Computed values

HSE gives tetragonal ordered MgSn<sub>0.5</sub>Si<sub>0.5</sub>As<sub>2</sub> (I-4, #82) a theoretical band gap of 1.84 eV. HISS gives AuCuGa2TeSe3 (Cm) a theoretical band gap of 0.80 eV. GW (G0W0 from r2SCAN) gives orthorhombic PtNa<sub>2</sub>Se<sub>2</sub> (Cmc2<sub>1</sub>, #36) (uniaxial strain ∥ [010]: +2.4%) a theoretical band gap of 2.10 eV. B1WC gives gamma-indium monoselenide (R3m, #160) a theoretical band gap of 1.10 eV. Measurements on it find a band gap of 1.32 eV (rhombohedral, indirect). HSE gives trigonal PbKCsF<sub>6</sub> (P3m1, #156) ((0001) in-plane biaxial strain of -3%) a theoretical band gap of 5.67 eV. HSE predicts that MoS3 (Imma) (+2% biaxial strain in the (001) plane) has a theoretical band gap of 0.00 eV. r²SCAN gives La6InAgZn4 (I4/mmm) (+2.4% uniaxial strain along [001]) a theoretical band gap of 0.00 eV. HSE06+D3(BJ) predicts that monoclinic SbNS<sub>2</sub>F<sub>6</sub> (C2/m, #12) has a theoretical band gap of 3.52 eV. LDA gives LaHgS2 (Pmma) a theoretical band gap of 0.00 eV. HSE predicts that monoclinic lead titanate (C2/m, #12) (in the unit cell of PbHfO<sub>3</sub>) has a theoretical band gap of 3.48 eV. HSE gives Rb2HfF6 (Fm-3m) a theoretical band gap of 9.16 eV. rVV10 gives monoclinic PbIn<sub>2</sub>GeTe<sub>2</sub> (Cm, #8) ((001) in-plane biaxial strain of +1%) a theoretical band gap of 0.00 eV. evGW0@PBEsol predicts that monoclinic In<sub>2</sub>C<sub>3</sub>N<sub>6</sub> (C2/m, #12) (uniaxial strain ∥ [100]: -1.5%) has a theoretical band gap of 2.94 eV. WC predicts that cubic PtRuZrSc (F-43m, #216) has a theoretical band gap of 0.00 eV. MS2 gives CaZrN2 (R-3m) a theoretical band gap of 0.70 eV. HISS predicts that rhombohedral In<sub>4</sub>BAs<sub>4</sub>Sb (R3m, #160) has a theoretical band gap of 0.00 eV. HSE predicts that La6IrO12 (R-3) has a theoretical band gap of 2.28 eV. LDA gives Sr2CdO2Br2 (C2/m) a theoretical band gap of 3.11 eV. HSE gives Zr4AgAl3 (I4/mmm) a theoretical band gap of 0.00 eV. LDA predicts that monoclinic ordered Sr<sub>0.5</sub>Ca<sub>0.5</sub>O<sub>2</sub> (P2/c, #13) has a theoretical band gap of 2.99 eV. optB88-vdW gives hexagonal Ru<sub>5</sub>Mo (P-62m, #189) a theoretical band gap of 0.00 eV. HSEsol predicts that gamma-iron disilicide ((111) in-plane biaxial strain of -0.5%) has a theoretical band gap of 0.00 eV. Experiment gives unstrained FeSi2 (beta (orthorhombic), Cmce) a band gap of 0.81 eV (single crystal, 4 K, optical transmission). WC gives BaMg2As2O8 (R-3) a theoretical band gap of 3.80 eV. HSE12 gives Pt2Au (P-3m1) a theoretical band gap of 0.00 eV.